First-principles data

[DFT (PBEsol)] Pt₂Au (space group Immm): heat of formation = 0.08 eV atom⁻¹
[DFT (PBEsol)] BeZnS2 (space group Pmn21): CBM effective mass = 0.39 m_0
[PET-OMAD-S (machine-learned potential)] SrMg₂CuGa (space group I4mm): mean atomic volume = 22.6 Å3/atom
[r2SCAN meta-GGA] Ca₂Nb₂O₇ (space group C2/m): heat of formation = -3.17 eV atom⁻¹ [observed: Ca2Nb2O7 (P21): formation enthalpy -3.153 eV/atom (298.15 K)]
[HSE06 hybrid DFT] MnFeIr₂ (space group I4̄m2): computed bandgap energy = 0.00 eV
[CAM-B3LYP+SOC] HfThCl₈ (space group I4̄m2): mean atomic volume = 25.8 Å3/atom
[DFT-LDA] half-Heusler YNiSb: computed minimum vertical band gap = 1.325 eV
[r2SCAN+D3(BJ)] Zn₄TeSeCl₄ (space group C2/m): Te–neighbour distance averaged over the 6 closest atoms = 2.790 Å
[DFT (PBEsol)] purple gold (AuAl₂), -1.5% biaxial strain in the (111) plane: lowest Γ-point phonon frequency excluding acoustic modes (imaginary reported as negative) = 233.4 cm^-1
[HSE12s] ordered Sn₀.₅Ge₂.₅C (space group Cmm2), at 4 GPa: mean atomic volume = 17.3 Å3/atom
[DFT (PBEsol)] BaHfP₂O₈ (space group C2/m): heat of formation = -2.93 eV atom⁻¹
[r2SCAN+rVV10] CoNi₂InSb (space group P3m1): mean atomic volume = 15.2 Å3/atom
[HSE06 hybrid DFT] alpha-SnS (space group Pnma), -2.25% biaxial strain in the (001) plane, other dimensions held: computed minimum vertical band gap = 1.422 eV [observed: unstrained SnS (orthorhombic, Pnma): smallest direct gap 1.3 eV (bulk)]
[HSE06 hybrid DFT] Zr₂Co (space group I4/mcm) (remark: without LO-TO splitting): highest optical phonon frequency at Γ = 212 cm^-1
[r2SCAN meta-GGA] Na4GaICl4 (space group C2/m): direction-averaged optical dielectric constant = 3.029, directionally averaged long-wavelength refractive index = 1.740
[r2SCAN+rVV10] Sn3S4Te2 (space group P-3m1): bulk modulus = 31 GPa
[DFT (PBEsol)] GeHf₂SiSb₂ (space group P4̄m2), on the lattice of GeNb2SiSb2: density of states within about 0.2 eV of the Fermi energy = 0.303 states/eV per atom, directionally averaged bare plasma frequency = 4.641 eV, in-plane Drude plasma frequency = 5.327 eV, Drude plasma frequency for light polarized along c = 2.804 eV, orientation-averaged ρλ product = 17.05 10⁻¹⁶ Ω m², basal-plane ρλ = 12.95 10⁻¹⁶ Ω m²
[r2SCAN+D3(BJ)] PoCl (space group C2/m), +2.25% biaxial strain in the (001) plane, other dimensions held: average nearest-neighbor distance = 2.747 Å, shortest center-to-vertex distance in the Po coordination polyhedron = 2.548 Å, d_max from Po to its first coordination shell = 3.746 Å
[DFT (PBEsol)] Cd2MgHg2ZnS6 (space group Cm), -1% biaxial strain in the (001) plane (remark: doubtful): direction-averaged optical dielectric constant = 6.867, directionally averaged long-wavelength refractive index = 2.621
[PET-MAD-S 1.6 (machine-learned potential)] Sr2Cd2SiGe (space group P4mm) (remark: without LO-TO splitting): highest optical phonon frequency at Γ = 241 cm^-1
[r2SCAN meta-GGA] CaCu₂GeS₄ (space group I222): mean atomic volume = 20.4 Å3/atom
[r2SCAN+SOC] MgLa₂InN (space group P4/mmm): mean atomic volume = 24.0 Å3/atom
[SOGGA] InB₄P₅ (space group R3m): mean atomic volume = 13.5 Å3/atom
[optB86b-vdW] rock-salt CdSe, +2% biaxial strain in the (001) plane (remark: without LO-TO splitting): highest optical phonon frequency at Γ = 119 cm^-1 [observed: unstrained CdSe (wurtzite, P63mc): zone-centre TO phonon 170 cm⁻¹ (E1)]
[HSE06 hybrid DFT] GeS (space group Cmc2₁): computed minimum vertical band gap = 1.595 eV [observed: GeS (Pnma): smallest direct gap 1.59 eV (single crystal, 295 K, photoreflectance)]
[HSE06 hybrid DFT] AgZn₂ (space group P3̄m1), on the lattice of PtZn2: density of states within about 0.2 eV of the Fermi energy = 0.219 states/eV per atom, Fermi-surface average of vF = 13.23 10⁵ m/s
[DFT (PBEsol)] LaScCN₂O₂ (space group P3m1): static k value = 19.7
[SevenNet-l3i5 (machine-learned potential)] Li₂PbF₆ (space group P3̄1m): lowest Γ-point phonon frequency excluding acoustic modes (imaginary reported as negative) = 131.5 cm^-1
[HSE06 hybrid DFT] WCu₅ (space group R32): magnetic moment per atom = 0.28 Bohr magnetons per atom
[vdW-DF2] ordered In₀.₅Al₀.₅O (space group P6₃/mmc): mean atomic volume = 13.1 Å3/atom
[DFT (PBEsol)] Cs2Mg3SiAs4 (space group C222): heat of formation = -0.57 eV atom⁻¹
[r2SCAN meta-GGA] Cu₂ZnSnS₄ (space group I4̄2m), +1.5% uniaxial strain along [100]: lowest Γ-point phonon frequency excluding acoustic modes (imaginary reported as negative) = 74.18 cm^-1, average lattice thermal conductivity at 300 K = 9.589 W/mK, κ_lat ⊥ c at 300 K = 10.06 W/mK, lattice thermal conductivity parallel to c (300 K) = 8.645 W/mK, mean phonon thermal conductivity κph at 300 K, excluding phonon-isotope scattering = 9.707 W/mK [observed: unstrained Cu2ZnSnS4 (I-42m): thermal conductivity 3 W/(m K) (300 K, measured total conductivity of a poor electrical conductor)]